Calculated properties

At the DFT (PBEsol) level, rhombohedral LuOH [R-3m, rhombohedral] shows a volume of 11.5 Å³/atom.
According to DFT (PBEsol), orthorhombic In3Al2P3As2 [Imm2, orthorhombic] has a volume of 24.3 Å³/atom.
At the vdW-DF3-opt2 level, Li2BaCaBi2 [P-3m1] shows a volume of 28.8 Å³/atom.
According to r²SCAN+D3(BJ), InGaSeTe [P3m1] (-0.5% biaxial strain in the (0001) plane) has a volume of 29.9 Å³/atom.
According to PET-OMAD-S (machine-learned potential), Ag2AlBSe4 [I-4] has a volume of 21.3 Å³/atom.
At the r²SCAN+D3(BJ) level, orthorhombic H5NCl2 [Imm2, orthorhombic] (at a pressure of 2 GPa) shows a volume of 12.4 Å³/atom.
According to DFT (PBEsol), TaZr4Zn3 [P4/mmm] has a volume of 18.4 Å³/atom.
At the WC level, half-Heusler ScNiSb shows a volume of 18.4 Å³/atom.
According to DFT-LDA, orthorhombic cobalt antimony sulfide [Pca21, orthorhombic] has a volume of 15.8 Å³/atom. Experimentally, CoSbS (Pmn21) has a volume of 17.15 Å³/atom (diffraction).
According to r2SCAN meta-GGA, cubic WRu2Cu [Fm-3m, cubic] has a volume of 13.7 Å³/atom.
According to DFT-LDA, CdSc2SeTe3 [P1] has a volume of 32.1 Å³/atom.
At the r2SCAN meta-GGA level, monoclinic CaAuInGa [C2/m, monoclinic] (at a pressure of 3 GPa) shows a volume of 20.7 Å³/atom.
According to DFT-LDA, tetragonal Zr5Li [P4/mmm, tetragonal] has a volume of 20.8 Å³/atom.
At the optB88-vdW level, rhombohedral AgScSe2 [R-3m, rhombohedral] shows a volume of 26.9 Å³/atom.
According to r²SCAN+SOC, Zr4CdGa [I422] (+2% uniaxial strain along [110]) has a volume of 21.5 Å³/atom.
At the r2SCAN meta-GGA level, orthorhombic Cs2CdTe2 [Ibam, orthorhombic] shows a volume of 46.5 Å³/atom.
According to r2SCAN meta-GGA, rhombohedral CdHg2ZnTe4 [R3m, rhombohedral] has a volume of 33.7 Å³/atom.
At the r2SCAN meta-GGA level, chalcopyrite magnesium silicon phosphide shows a volume of 20.8 Å³/atom. Measurements on MgSiP2 (I-42d) find a volume of 20.65 Å³/atom (diffraction).
According to HSE06 hybrid DFT, Y3GaAlSb5 [R3m] has a volume of 36.4 Å³/atom.
According to r2SCAN meta-GGA, rhombohedral ordered Rb0.8K0.2H [R-3m, rhombohedral] has a volume of 26.1 Å³/atom.
According to HISS, Ta3OsRu2Fe3Zn3 [Imm2] (remark: doubtful) has a volume of 14.3 Å³/atom.
According to SevenNet-l3i5 (machine-learned potential), rhombohedral MgHfAs2 [R-3m, rhombohedral] has a volume of 20.6 Å³/atom.
According to r²SCAN+SOC, MgCaTe2 [P4/mmm] has a volume of 29.7 Å³/atom.
According to DFT (PBEsol), LaPdIn3 [I4mm] has a volume of 24.2 Å³/atom.
According to MACE-MPA-0 (machine-learned potential), tetragonal TiNbMoAl [P4mm, tetragonal] has a volume of 16.6 Å³/atom.
According to r²SCAN+rVV10, monoclinic TaMnS4 [P2/m, monoclinic] has a volume of 20.0 Å³/atom.
According to r2SCAN meta-GGA, orthorhombic Cd2Hg3S3Se2 [Imm2, orthorhombic] (+2.4% equibiaxial strain in (001)) has a volume of 27.4 Å³/atom.
According to HSE06 hybrid DFT, orthorhombic Ga6AlAsSb6 [Imm2, orthorhombic] has a volume of 28.0 Å³/atom.
At the DFT-LDA level, beta-InSe [P63/mmc] shows a volume of 28.4 Å³/atom.
At the DFT-LDA level, trigonal ScInAlN3 [P3m1, trigonal] (-1.5% [1-100] uniaxial strain) shows a volume of 10.4 Å³/atom.
According to r²SCAN+SOC, MnP-type palladium monosilicide [Pnma, orthorhombic] (-3% equibiaxial strain in (001)) has a volume of 14.3 Å³/atom. In the lab, unstrained PdSi (Pnma) shows a volume of 14.51 Å³/atom (diffraction).
According to PET-OMAD-S (machine-learned potential), tetragonal CaZnO2 [P-4m2, tetragonal] has a volume of 12.9 Å³/atom.